First-principles data

Li2SrSnS4 (space group I-42m), at 600 K by r2SCAN → frequency at which the normalised accumulated lattice thermal conductivity reaches 50% 57 cm^-1, frequency at which the normalised accumulated lattice thermal conductivity reaches 90% 162 cm^-1
MnAsSe₄ (space group C2/m, No. 12) by r2SCAN+rVV10 → root-mean-square displacement of manganese atoms along a at 298 K 0.136 angstrom, √⟨u_b²⟩ of Mn at 298 K 0.084 angstrom, root mean square atomic displacement (Mn, ∥ c, 298 K) 0.080 angstrom, root-mean-square displacement of arsenic atoms along a at 298 K 0.152 angstrom, √⟨u_b²⟩ of As at 298 K 0.089 angstrom, root mean square atomic displacement (As, ∥ c, 298 K) 0.088 angstrom
ZnSrOS (space group Cmc2₁, No. 36) by r2SCAN → root-mean-square displacement of oxygen atoms along a at 298 K 0.098 angstrom, √⟨u_b²⟩ of O at 298 K 0.094 angstrom, root mean square atomic displacement (O, ∥ c, 298 K) 0.092 angstrom, root-mean-square displacement of sulfur atoms along a at 298 K 0.087 angstrom, √⟨u_b²⟩ of S at 298 K 0.098 angstrom, root mean square atomic displacement (S, ∥ c, 298 K) 0.090 angstrom
AgCuAl2O4 (space group P-6m2) by HSE06 → electronic dielectric constant 4.73, refractive index 2.18, n_max − n_min 0.176, reflectance in the transparent region below the gap 0.137, electronic polarizability 11.1 Å³ per formula unit
TaNaN₂ (space group R3̄m, No. 166) by r2SCAN → atomization energy per atom with SOC 5.65 eV/atom
Ru₂CaO₆ (space group Pnma, No. 62), at T = 300 K by r2SCAN → intragranular κ_lat along the a axis (grain size 100 nm) 4.2 W m⁻¹ K⁻¹, lattice thermal conductivity along the b axis within a single 100 nm grain 6.9 W m⁻¹ K⁻¹, grain-interior phonon thermal conductivity parallel to c at 100 nm grain size 4.1 W m⁻¹ K⁻¹
V₂PdO₆ (space group C2/c, No. 15), at T = 600 K by r2SCAN → intragranular κ_lat along the a axis (grain size 100 nm) 2.2 W m⁻¹ K⁻¹, lattice thermal conductivity along the b axis within a single 100 nm grain 1.6 W m⁻¹ K⁻¹, grain-interior phonon thermal conductivity parallel to c at 100 nm grain size 2.2 W m⁻¹ K⁻¹
CdHg₂S₃ (space group Cmc2₁, No. 36) by HSE06 + spin-orbit coupling → intrinsic Seebeck coefficient at 600 K -671 μV/K, intrinsic Seebeck coefficient at 900 K -433 μV/K
MgCd3Te4 (space group Amm2), at 300 K by r2SCAN+rVV10 → phonon thermal conductivity 4.0 W m⁻¹ K⁻¹, isotopically pure κph 4.0 W m⁻¹ K⁻¹, κ_lat (grain size 100 nm) 2.0 W m⁻¹ K⁻¹, lattice thermal diffusivity (D_lat) 3.4 mm²/s, volumetric heat capacity at constant volume 1.17 MJ/(m³ K), heat-capacity-weighted anharmonic linewidth-to-frequency ratio in percent 1.9
3R-MoSe₂ (space group R3m, No. 160), p-type transport by HSE06 + spin-orbit coupling → peak τ-scaled power factor σS²/τ at room temperature under the constraint abs(S) ≥ 100 μV K⁻¹ 4.0 ×10¹⁰ W/(m K² s), peak τ-scaled power factor σS²/τ at 600 K under the constraint abs(S) ≥ 100 μV K⁻¹ 20 ×10¹⁰ W/(m K² s)
Al₂MgTeSe₃ (space group P1, No. 1), at T = 300 K by r2SCAN+rVV10 → frequency at which the normalised accumulated lattice thermal conductivity reaches 50% 40 cm^-1, frequency at which the normalised accumulated lattice thermal conductivity reaches 90% 96 cm^-1
glaserite-type K3Na(SeO4)2 (space group P-3m1), electrons by HSE06 + spin-orbit coupling → thermopower S with 1e+18 carriers/cm³ at room temperature -413 μV/K, thermopower S with 1e+19 carriers/cm³ at room temperature -221 μV/K, thermopower S with 1e+20 carriers/cm³ at room temperature -72 μV/K
PaNa₅S₅ (space group C2/m, No. 12), at T = 300 K by r2SCAN → frequency at which the normalised accumulated lattice thermal conductivity reaches 50% 42 cm^-1, frequency at which the normalised accumulated lattice thermal conductivity reaches 90% 142 cm^-1
LaTaO4 (space group I41/a) by r2SCAN → ε(0) 15.7; vs lab value: LaTaO4 (monoclinic P21/c): static permittivity = 21.2 (ceramic, 300 K, infrared reflectivity fit)
gamma-Sr₂GeSe₄, conduction-band electrons by r2SCAN + spin-orbit coupling → thermopower S with 1e+18 carriers/cm³ at 900 K -544 μV/K, thermopower S with 1e+19 carriers/cm³ at 900 K -347 μV/K, thermopower S with 1e+20 carriers/cm³ at 900 K -165 μV/K, thermopower S with 1e+21 carriers/cm³ at 900 K -38 μV/K
SnBaF₄ (space group P4/nmm, No. 129) by r2SCAN+rVV10 → 1D u_rms(Ba) at 298 K 0.110 angstrom, 1D u_rms(Sn) at 298 K 0.103 angstrom, 1D u_rms(F) at 298 K 0.149 angstrom